Crystal; Space group; System; Functional; Remark; Result; observed
K2MgCrF6; I4/mmm, no. 139; 10 GPa; DFT (PBE); -; "lattice parameter a 5.503 angstrom; lattice constant c 8.330 angstrom; mass per unit volume 3.535 g/cc; avg. NN distance rNN 2.098 angstrom; min. Mg–1NN distance 1.921 angstrom; longest Mg bond length in the first coordination shell 1.937 angstrom"; -
CdMg2Sb2; P-3m1; -; PW91; -; B0 42 GPa; -
TiVO3; R3c, no. 161; -; DFT (PBE); not the ground state; highest spin magnetic moment among all atomic sites 1.545 μB; -
SrBaTi2O6; Fm-3m, no. 225; -; SCAN; doubtful: it includes the strain energy of another functional's geometry; E_f -3.51 eV per atom; -
PbSn4S5; I4/mmm; -; PET-MAD-S 1.6 (machine-learned potential); -; E_f -0.48 eV per atom; -
ZnS; P63mc; -; DFT (PBEsol); -; electron effective mass 0.17 mₑ; ZnS (hexagonal (C6v)): electron mass 0.28 m_e (single crystal)
ScIn2YN4; P3m1, no. 156; -; PET-MAD-S 1.6 (machine-learned potential); -; B0 115 GPa; -
Cd3MgS3Se; P3m1, no. 156; -; DFT (r2SCAN); doubtful: it includes the strain energy of another functional's geometry; E_f -1.00 eV per atom; -
TiSTe; P-3m1; -; r²SCAN+rVV10; -; D(E) averaged from about 0.2 eV below to about 0.2 eV above EF 0.375 states/eV per atom; -
AlGaAs2; F-43m; -; DFT (PBEsol); -; "mass per unit volume 4.486 g/cc; avg. NN distance rNN 2.455 angstrom; lattice parameter a 11.35 angstrom"; -
SnSiO4; C2/m, no. 12; -; DFT (r2SCAN); -; cell volume per atom 18.8 Å3/atom; -
ZrTe; P-6m2; -0.75% biaxial strain in the (0001) plane; DFT (LDA); -; cell volume per atom 22.8 Å3/atom; unstrained ZrTe (P-6m2): volume 23.68 Å³/atom (diffraction)
VOCl; -; sheet, -1.2% biaxial strain in its plane; DFT (PBEsol); -; "avg. NN distance rNN 2.067 angstrom; geometric thickness (center to center of the outermost atoms) 5.052 angstrom; min. Cl–1NN distance 2.332 angstrom; longest Cl bond length in the first coordination shell 2.332 angstrom"; -
Hf5ZrN6; P2/m, no. 10; -; DFT (r2SCAN); -; E_f -1.99 eV per atom; -
GeSiO4; C2, no. 5; +3% [001] uniaxial strain; DFT (r2SCAN); -; "lattice parameter a 12.67 angstrom; lattice parameter b 5.027 angstrom; lattice constant c 8.770 angstrom; mass per unit volume 2.733 g/cc; avg. NN distance rNN 1.657 angstrom; min. Si–1NN distance 1.614 angstrom"; -
GeBi2Se2Te2; -; sheet; DFT (PBEsol); -; E_f -0.23 eV per atom; -
In3GaSe3S; -; isolated sheet, strained +0.75% along both in-plane axes; DFT (LDA); doubtful; direction-averaged hole mass mh (harmonic mean) 4.424 mₑ; -
WVO4; Cmmm; spins ferromagnetic; DFT (PBE); -; total magnetic moment per atom 0.35 μB per atom; -
Li4SrSe2Br2; P4/mmm, no. 123; +0.75% [110] uniaxial strain; PET-OMAD-S (machine-learned potential); -; "strain energy 0.160 meV per atom; uniaxial stress σ (positive in tension) 0.276 GPa"; -
WMo2N3; P-3m1; -; DFT (r2SCAN); -; D(E) averaged from about 0.4 eV below to about 0.4 eV above EF 0.439 states/eV per atom; -
FeAs; P63/mmc, no. 194; -; DFT (LDA); -; total magnetic moment per atom 0.44 μB per atom; -
AgCrSe2; R3m; -; DFT (PBE); -; highest spin magnetic moment among all atomic sites 2.799 μB; ordered moment 2.58 μB (layered R3m, ordered Ag, for Cr, 1.5 K, neutron powder diffraction)
rock-salt SrS; -; -; DFT (r2SCAN); -; "polycrystalline Poisson's ratio ν (Hill average) 0.226; vL (polycrystal) 5.257 km s⁻¹; vt (polycrystal) 3.128 km s⁻¹; Debye temperature from elastic constants 341.0 K"; -
HfMo3N4; P-3m1, no. 164; (0001) plane strained biaxially by -4.5%, remaining dimensions unchanged; DFT (r2SCAN); -; "D(E) averaged from about 0.2 eV below to about 0.2 eV above EF 0.313 states/eV per atom; strain energy 106.5 meV per atom; average of the two in-plane principal stresses (tension taken as positive) -40.78 GPa"; -